With DFT (LDA), we obtain for calcium metaantimonate (CaSb<sub>2</sub>O<sub>6</sub>) (space group C2/m) a volume of 13.9 A^3/atom. Experimentally, CaSb2O6 (P-31m) has a volume of 13.27 Å³/atom (294 K, diffraction).
Calculations on Ga<sub>2</sub>CuAsS<sub>2</sub> (space group I-4m2) with DFT-r2SCAN yield a volume of 20.0 A^3/atom.
Calculations on ordered LiMg<sub>0.5</sub>Zn<sub>0.5</sub>As (space group P-4m2) ((1,1) superlattice) with PET-OMat-S (machine-learned potential) yield a volume of 18.8 A^3/atom.
With MACE-MPA-0 (machine-learned potential), we obtain for ZnRuCs<sub>2</sub>C<sub>6</sub>N<sub>6</sub> (space group Fm-3m) a volume of 19.6 A^3/atom.
Calculations on La<sub>6</sub>AsP<sub>3</sub>Se<sub>2</sub> (space group C2) with DFT-PBEsol yield a volume of 27.2 A^3/atom.
With optB88-vdW, we obtain for TaNb2RuN4 (space group Pmm2) a volume of 10.9 A^3/atom.
Calculations on BiNa<sub>2</sub>Cs (space group Pmmn) (-1% uniaxial deformation along [010]) with DFT-PBEsol yield a volume of 39.9 A^3/atom.
Calculations on ordered AlAs<sub>0.5</sub>P<sub>0.5</sub> (space group C222) with DFT-PBEsol yield a volume of 21.6 A^3/atom.
With DFT-PBEsol, we obtain for Hg2CuTi-type GaCoTi<sub>2</sub> a volume of 13.7 A^3/atom.
With DFT-HSE06, we obtain for Mn<sub>2</sub>CaP<sub>2</sub> (space group P-3m1) (+1.5% uniaxial deformation along [0001]) (remark: doubtful) a volume of 21.3 A^3/atom.
Calculations on In<sub>2</sub>Ni<sub>3</sub>Ge (space group P6/mmm) (biaxial ε<sub>∥</sub> = -1.6%, (11-20) plane) with DFT-HSE06 yield a volume of 15.8 A^3/atom.
With HISS, we obtain for Al<sub>2</sub>Ga<sub>4</sub>Sb<sub>5</sub>As (space group C222) a volume of 22.2 A^3/atom.